Simulation summary

The (010) facet of NiPt3RhW (Cmcm, #63) (14.0 Å film) was studied in DFT-PBEsol, where its near-Fermi-level density of states (DOS, window half-width ≈ 0.2 eV) equals 1.074 states/eV per atom.
A thin (111)-oriented layer of Mn3Sb (about 9 Å thick, with Ni for the outermost Mn) was studied in DFT-HSE06, where its near-Fermi-level density of states (DOS, window half-width ≈ 0.2 eV) equals 0.262 states/eV per atom, its DOS spin polarization near E_F equals -17.16 % and its highest spin magnetic moment among all atomic sites equals 3.747 μ_B.
The (100) surface of SrMgTiPt2 (I-4m2) (8.5 Å film) was studied in DFT-PBEsol, where its near-Fermi-level density of states (DOS, window half-width ≈ 0.2 eV) equals 1.125 states/eV per atom.
The (100) facet of BIr2Zn2 (P4/mbm, #127) (5.7 Å film) was studied in DFT (LDA), where its near-Fermi-level density of states (DOS, window half-width ≈ 0.2 eV) equals 0.504 states/eV per atom.
The (101) facet of body-centered tetragonal elemental tin (I4/mmm, #139) (7.7 Å film) was studied in r2SCAN+SOC (remark: doubtful), where its near-Fermi-level density of states (DOS, window half-width ≈ 0.2 eV) equals 0.458 states/eV per atom.
The (110) facet of CoHfIrSc (F-43m, #216) (4.5 Å film) was studied in BEEF-vdW, where its near-Fermi-level density of states (DOS, window half-width ≈ 0.2 eV) equals 0.799 states/eV per atom, its DOS spin polarization near E_F equals -5.19 % and its highest spin magnetic moment among all atomic sites equals 0.334 μ_B.
Within MS0, IrPdZnSn (I-4m2) is found to have a near-Fermi-level density of states (DOS, window half-width ≈ 0.2 eV) of 0.314 states/eV per atom and an average band velocity magnitude at E_F of 7.580 10⁵ m/s.
The (110) facet of ThSi2-type yttrium disilicide (I41/amd, #141) (13.8 Å film) was studied in DFT (LDA), where its near-Fermi-level density of states (DOS, window half-width ≈ 0.2 eV) equals 0.475 states/eV per atom.
Within DFT-r2SCAN, a thin (100)-oriented layer of Fe2NiPd3 (about 12 Å thick ({112} on the underlying tetragonal axes)) is found to have a near-Fermi-level density of states (DOS, window half-width ≈ 0.2 eV) of 0.619 states/eV per atom, a DOS spin polarization near E_F of -65.34 % and a highest spin magnetic moment among all atomic sites of 3.527 μ_B.
The (100) facet of Au2GaLa2 (P4/mbm, #127) (15.7 Å film) was studied in r2SCAN+SOC, where its near-Fermi-level density of states (DOS, window half-width ≈ 0.2 eV) equals 0.766 states/eV per atom.
The (0001) facet of Mo2Ti3 (R-3m, #166) (18.3 Å film) was studied in DFT-HSE06, where its near-Fermi-level density of states (DOS, window half-width ≈ 0.2 eV) equals 0.834 states/eV per atom.
Within DFT-PBEsol, the (001) facet of Au2BiInSn (C2/m, #12) (8.1 Å film) is found to have a near-Fermi-level density of states (DOS, window half-width ≈ 0.2 eV) of 0.330 states/eV per atom.
The (101) facet of Cu2PSe4 (I-42m, #121) (4.8 Å film) was studied in DFT-PBEsol, where its near-Fermi-level density of states (DOS, window half-width ≈ 0.2 eV) equals 0.607 states/eV per atom.
Within DFT-HSE06, the (100) facet of AgBaMg2Zn (I4mm, #107) (6.8 Å film) (remark: doubtful) is found to have a near-Fermi-level density of states (DOS, window half-width ≈ 0.2 eV) of 0.664 states/eV per atom.
Within DFT (LDA), Ag2InZr (Fm-3m, #225) is found to have a near-Fermi-level density of states (DOS, window half-width ≈ 0.2 eV) of 0.383 states/eV per atom and an average band velocity magnitude at E_F of 6.325 10⁵ m/s.
Within rMS-RPBEl, a (001) film of TiNiAl2 (about 12 Å thick (on the ordered crystal's own axes)) is found to have a near-Fermi-level density of states (DOS, window half-width ≈ 0.2 eV) of 0.713 states/eV per atom.
Within MVS, the (110) facet of CsCl-type zirconium cobalt (6.7 Å film) (remark: not the ground state) is found to have a near-Fermi-level density of states (DOS, window half-width ≈ 0.2 eV) of 0.790 states/eV per atom, a DOS spin polarization near E_F of -15.17 % and a highest spin magnetic moment among all atomic sites of 1.425 μ_B.
Within r2SCAN+SOC, the (100) facet of AgCuZn2 (I-4m2, #119) (7.4 Å film) is found to have a near-Fermi-level density of states (DOS, window half-width ≈ 0.2 eV) of 0.300 states/eV per atom.
Within DFT-PBEsol, the (100) facet of NbPd (C2/m, #12) (13.6 Å film) is found to have a near-Fermi-level density of states (DOS, window half-width ≈ 0.2 eV) of 0.951 states/eV per atom.
The (010) facet of AlTi3Zn (Cmcm, #63) (10.3 Å film) was studied in vdW-DF-cx, where its near-Fermi-level density of states (DOS, window half-width ≈ 0.2 eV) equals 1.605 states/eV per atom.
Mg6MnGa2 (P-62m) was studied in DFT (LDA) (remark: not the ground state), where its near-Fermi-level density of states (DOS, window half-width ≈ 0.2 eV) equals 0.635 states/eV per atom, its DOS spin polarization near E_F equals -49.66 % and its highest spin magnetic moment among all atomic sites equals 3.212 μ_B.
Within rVV10, GeMnSe4 (P2/m, #10) is found to have a near-Fermi-level density of states (DOS, window half-width ≈ 0.2 eV) of 0.412 states/eV per atom, a DOS spin polarization near E_F of -4.00 % and a highest spin magnetic moment among all atomic sites of 2.779 μ_B.
AuPd2Zn (Fm-3m, #225) was studied in WC, where its near-Fermi-level density of states (DOS, window half-width ≈ 0.2 eV) equals 0.264 states/eV per atom and its average band velocity magnitude at E_F equals 7.642 10⁵ m/s.
Within BLYP, the (100) facet of Ir5Ta (Cmmm, #65) (3.9 Å film) is found to have a near-Fermi-level density of states (DOS, window half-width ≈ 0.2 eV) of 1.503 states/eV per atom.
Within DFT-PBEsol, a thin (100)-oriented layer of H2PdZr2 (about 8 Å thick, with O for the outermost H) is found to have a near-Fermi-level density of states (DOS, window half-width ≈ 0.2 eV) of 0.588 states/eV per atom.
CuOPU (P4/nmm, #129) was studied in rVV10, where its near-Fermi-level density of states (DOS, window half-width ≈ 0.2 eV) equals 1.173 states/eV per atom, its DOS spin polarization near E_F equals 95.68 % and its highest spin magnetic moment among all atomic sites equals 1.659 μ_B. Measurements on it find an ordered moment of 2.42 μB (for U, 2 K, neutron powder diffraction).
The (100) facet of Ge3Mo2 (C2/m, #12) (11.1 Å film) was studied in DFT-PBEsol, where its near-Fermi-level density of states (DOS, window half-width ≈ 0.2 eV) equals 0.615 states/eV per atom.
The (0001) surface of Fe3Ni (R-3m) (4.8 Å film) was studied in HISS, where its near-Fermi-level density of states (DOS, window half-width ≈ 0.2 eV) equals 0.214 states/eV per atom, its DOS spin polarization near E_F equals 42.28 % and its highest spin magnetic moment among all atomic sites equals 3.325 μ_B.
Within DFT-r2SCAN, the (100) facet of PtSrZn (P4/nmm, #129) (8.7 Å film) (remark: doubtful) is found to have a near-Fermi-level density of states (DOS, window half-width ≈ 0.2 eV) of 0.369 states/eV per atom.
A thin (11-20)-oriented layer of InMg2N (about 8 Å thick (on the ordered crystal's own axes), with Tl for the outermost In) was studied in EV93 (remark: doubtful), where its near-Fermi-level density of states (DOS, window half-width ≈ 0.2 eV) equals 0.285 states/eV per atom.
Within DFT-HSE06, the (110) facet of Au2La (Imma, #74) (9.8 Å film) is found to have a near-Fermi-level density of states (DOS, window half-width ≈ 0.2 eV) of 0.548 states/eV per atom.
The (010) facet of Au3GeSb (P-1, #2) (18.7 Å film) was studied in DFT-PBEsol (remark: doubtful), where its near-Fermi-level density of states (DOS, window half-width ≈ 0.2 eV) equals 0.376 states/eV per atom.